DFT results

Formula	Space group	Case	Method	Remark	Result	experimental value
Li₄LuMgP₃	R3m	-	r2SCAN+rVV10	-	shear modulus G 53 GPa; Young's modulus 125 GPa	-
Pb₂ZnCoGe₂O₈	P3	-	r2SCAN+U	the magnetic order is undecided	largest site-resolved magnetic moment 2.50 μ_B; saturation magnetisation μ_0M_s 0.16 T; energy by which FM order is favored over the best competing order 0.0 meV per magnetic atom	-
In2TiO5	Pnma	-	r2SCANh	-	calculated smallest direct band-gap energy E_g,dir 3.64 eV; calculated band gap with SOC 3.61 eV; density ρ 6.30 g/cm3; signed distance to the hull of all other phases (positive above) 0 meV/atom	density 6280 kg/m³, or 6.28 g/cm³
lithium ozonide	Imm2	-	HSE06, on the structure from r2SCAN	-	high-frequency dielectric constant 2.85	-
Th3P4-type Th₃As₄(3 1 0) slab	-	-	r2SCAN	may be polar	surface energy 1.2 J/m2	-
SbAsTe₃	C2/m	-	r2SCAN+rVV10	-	shear modulus G 17 GPa; Young's modulus 42 GPa	-
cesium metatantalate	P4mm	-	r2SCAN	-	V/N 18 A^3/atom	-
NaAgGaAlO₄	P2/m	-	r2SCAN+rVV10, averaged at 300 K	-	average effective mass of holes 2.88 mₑ	-
Ni₄ScIn₆SnO₁₆	P2/m	-	r2SCANh	the magnetic order is undecided	net magnetization 0.0 μ_B/atom	-
jadeite (NaAlSi₂O₆)	C2/c	-	r2SCAN	-	V/N 10 A^3/atom	volume 10.04 Å³/atom (232 K, diffraction)
Pt₈Si₃B	Cm	-	r2SCAN	-	pressure derivative of the highest zone-centre vibrational frequency 3.76 cm⁻¹ per GPa; Grüneisen parameter γ of the highest Γ-point mode 1.51; pressure derivative of the highest Raman-active phonon frequency 3.76 cm⁻¹ per GPa; lowest mode Grüneisen parameter among Γ-point phonons above 50 cm⁻¹ 1.51; bulk modulus K under hydrostatic loading 225 GPa; ω_max(Γ) without LO-TO splitting 563 1/cm	-
Ca2BiMnTe4	Imma	(100) surface	r2SCAN	-	surface energy 0.4 J/m2	-